DFT results

LiFeP2O7 (P21); SevenNet-l3i5 (machine-learned potential) (remark: not the ground state); volume 12.2 Å³ per atom [experimental value: volume = 11.51 Å³/atom (diffraction)]